Computed values

Compound; Symmetry; Case; expt.; Theory; Average volume per atom [Å^3/atom]
HgZn₂SeTe₂; P3m1, #156; at 4 GPa; -; Stillinger-Weber (force field); 26
vanadium dioxide(R); -; -; volume = 9.77 Å³/atom (diffraction); GGA-PBE; 10
TaMo7; P2/m; -; -; GGA-PBE; 16
NaMgP; P63mc; -; -; PET-MAD-S 1.6 (machine-learned potential); 25
IrPtAl2; P4/mmm; -; -; WC; 14
InGa₄AlSb₆; Cm, #8; -; -; PET-OMAD-S (machine-learned potential); 30
ScNbS₄; I-4m2, #119; at 3 GPa; -; MACE-MPA-0 (machine-learned potential); 21
In₆Se₇; P2₁/m, #11; at 1 GPa; In6Se7 (P21) at ambient pressure: volume = 25.55 Å³/atom (diffraction); GGA-PBEsol; 25
RhCoAl₄; P4/mmm, #123; -; -; DFT-LDA; 15
Sr2TiTaO6; I4/m; -; -; GGA-PBEsol; 12
manganese selenide; Fm-3m, #225; -; MnSe (P63mc): volume = 24.70 Å³/atom (diffraction); DFT-LDA; 17
cubic BaTiO3; Pm-3m; -; volume = 12.86 Å³/atom (diffraction); GGA-PBEsol; 13